First-principles data

Ta3Mn2Fe [P4/mmm, tetragonal], on the lattice of V3Mn2Fe; PBEsol; D(E) averaged from about 0.2 eV below to about 0.2 eV above EF: 0.512 states/eV per atom; spin polarization near the Fermi level: 19.81 %; largest local spin magnetic moment μ_spin: 0.386 μ_B
MnGe [P6/mmm]; LDA; D(E) averaged from about 0.2 eV below to about 0.2 eV above EF: 0.850 states/eV per atom; spin polarization near the Fermi level: 39.82 %; largest local spin magnetic moment μ_spin: 1.582 μ_B; vs experiment: MnGe (P213): ordered moment = 1.81 μB (for Mn, in a model of a helix of constant moment, at 1.8 K, by neutron diffraction, on a powder)
InGaNAs [Pm, monoclinic]; r2SCAN; D(E) averaged from about 0.2 eV below to about 0.2 eV above EF: 0.143 states/eV per atom
ordered PbSi0.5Ge1.5 [P3m1, trigonal]; LDA; D(E) averaged from about 0.2 eV below to about 0.2 eV above EF: 0.142 states/eV per atom
V7Pt [I4/mmm]; MS1; D(E) averaged from about 0.2 eV below to about 0.2 eV above EF: 0.726 states/eV per atom
MoNiAs [P-62m, hexagonal]; TASK (remark: doubtful: the average over energy may be far from the value at the Fermi level itself, and can even change the other way); D(E) averaged from about 0.2 eV below to about 0.2 eV above EF: 0.753 states/eV per atom
VP [P-6m2]; LDA; D(E) averaged from about 0.2 eV below to about 0.2 eV above EF: 0.340 states/eV per atom; mean Fermi speed: 2.780 10⁵ m/s
Ce2O2Se (cerium oxyselenide) [P-3m1, trigonal]; SOGGA; D(E) averaged from about 0.2 eV below to about 0.2 eV above EF: 2.174 states/eV per atom; spin polarization near the Fermi level: 83.72 %; largest local spin magnetic moment μ_spin: 0.842 μ_B